triclinic CuWO4
functional: revTPSS
theoretical band gap: 0.80 eV
experiment: band gap = 2.25 eV

calcium manganese oxide CaMn2O4 (space group Pbcm)
functional: B3LYP
theoretical band gap: 4.18 eV

ThOS (space group P4/nmm)
functional: vdW-DF-cx
theoretical band gap: 1.02 eV
experiment: band gap = 2.22 eV (single crystal, single-crystal optical absorption)

potassium fluoride KF (space group Fm-3m)
functional: HSE06+D3
theoretical band gap: 8.43 eV
experiment: band gap = 11.0 eV